Calculated properties

| crystal | symmetry | system | method | remark | result | experiment |
|---|---|---|---|---|---|---|
| TaNi3 | P21/m | - | r²SCAN | - | theoretical density 12.36 g/cm^3; formation energy with respect to competing phases -71 meV/atom; cohesive energy (E_coh) 5.82 eV per atom; D(E_F) 0.43 per eV per atom | - |
| AgMo6Se8 | R-3 | (21-31) surface | r²SCAN | perhaps lowered by a distortion | E_surf 0.4 J/m² | - |
| Bi2Ca3O | Cmcm, No. 63 | - | r²SCAN | - | modulus of rigidity 25 GPa; modulus of elasticity 63 GPa | - |
| NiCaO2 | R-3m, No. 166 | - | r²SCAN+U | - | theoretical density 4.88 g/cm^3; formation energy with respect to competing phases 57 meV/atom | - |
| AlCa2Ge2 | Ibam, No. 72 | - | r²SCAN | - | theoretical density 3.35 g/cm^3; formation energy with respect to competing phases 115 meV/atom; cohesive energy (E_coh) 3.64 eV per atom; D(E_F) 0.69 per eV per atom | - |
| GaHf | Pbcm, No. 57 | compare: structure | RPBE | - | V_RPBE 19.11 Å³ per atom; RPBE formation energy -0.475 eV per atom | volume 18.35 Å³/atom (diffraction) |
| HfSe2S | P2_1/m, No. 11 | - | the study of doping limits (r²SCAN+rVV10, against HSE06's band edges) | - | n-type pinning energy below the CBM -0.51 eV; lower of the n-type and p-type doping limits -0.51 eV | - |
| Sc10Ge3Sb3 | P-62m | (11-22) surface | r²SCAN+rVV10 | - | E_surf 1.4 J/m² | - |